{"compound": "TiSiC₂(11-20) slab", "space_group": "P3m1", "system": "6.5 Å film", "method": "HSEsol", "theoretical band gap [eV]": 1.65}
{"compound": "ScAlO₃", "space_group": "R3c", "method": "SevenNet-0 (machine-learned potential)", "C44 [GPa]": 95.65, "Poisson's ratio (Hill)": 0.281, "polycrystalline longitudinal sound velocity [km/s]": 8.850, "vt (polycrystal) [km/s]": 4.885, "Debye characteristic temperature from elastic data [K]": 750.8, "experiment": "ScAlO3 (Pnma): transverse speed of sound = 4.86 km/s (polycrystal, bulk density 4.15 g/cm3); ScAlO3 (perovskite, Pnma): longitudinal speed of sound = 10.08 km/s (isotropic aggregate)"}
{"compound": "Sc₆InAlC₂", "space_group": "P4/mmm", "system": "tungsten incorporated on the scandium sublattice (site 3 of 3), 1 in 18", "method": "PBEsol", "ΔE_sub [eV]": 1.65}
{"compound": "Ni(111) slab", "system": "12.0 Å film", "method": "PBEsol", "electron work function [eV]": 5.21, "experiment": "work function = 5.22 eV (fcc, single crystal, (111) face, thermionic emission)"}
{"compound": "ZrS₂", "space_group": "P6₃mc", "system": "atomically thin sheet, 1 layer", "method": "r2SCAN+rVV10", "ionization energy [eV]": 6.73, "experiment": "ZrS2 (P-3m1): ionisation energy = 6.9 eV (single crystal, (001) face, photoemission threshold)"}
{"compound": "SnGe₂Sb₂Te₆", "space_group": "Cm", "method": "LDA", "electronic DOS in a window of about ±0.4 eV centered on the Fermi energy [states/eV per atom]": 0.200}
{"compound": "Ta₂NbC₃(001) slab", "space_group": "Immm", "system": "4.7 Å film", "method": "PBEsol", "electronic DOS in a window of about ±0.2 eV centered on the Fermi energy [states/eV per atom]": 0.664}
{"compound": "CuAsS", "system": "film with its surfaces parallel to the (001) planes, about 11 Å thick", "method": "PBE", "electronic DOS in a window of about ±0.2 eV centered on the Fermi energy [states/eV per atom]": 0.422}
{"compound": "GeSi₂", "space_group": "C2/m", "system": "neutral hydrogen at an interstitial site, 36-atom cell, Si-rich", "method": "PBE", "formation enthalpy [eV]": 1.35}
{"compound": "MgCdZn₂O₄", "space_group": "I-42m", "method": "WC", "ΔHf [eV atom⁻¹]": -1.67}
{"compound": "ferroelectric orthorhombic HfO₂(100) slab", "system": "10.5 Å film", "method": "LDA", "E_vac − E_CBM [eV]": 3.49, "experiment": "HfO2 (phase not stated): electron affinity = 2.5 eV"}
{"compound": "WTiC₂", "space_group": "P-6m2", "method": "r2SCAN", "cell volume per atom [Å³ per atom]": 11.9}
{"compound": "TiNbC₂(11-20) slab", "space_group": "R-3m", "system": "9.3 Å film", "method": "r2SCAN", "remark": "doubtful: it includes the strain energy of another functional's geometry", "surface energy per unit area [J/m^2]": 3.54}
{"compound": "fluorite CaF₂", "method": "PBEsol", "static εr": 8.0, "experiment": "static permittivity = 6.81 (fluorite)"}
{"compound": "RuNiSi₄", "system": "film with its surfaces parallel to the (101) planes, about 13 Å thick ({111} on the underlying cubic axes), with Ge for the outermost Si", "method": "vdW-DF-cx", "electron work function [eV]": 4.60}
{"compound": "BaAgBi(11-20) slab", "space_group": "P6₃/mmc", "system": "4.9 Å film", "method": "r2SCAN", "⟨dNN⟩ [Å]": 2.978, "height difference between the highest and lowest nuclei in the film [Å]": 2.682, "shortest nearest-neighbor distance [Å]": 2.801}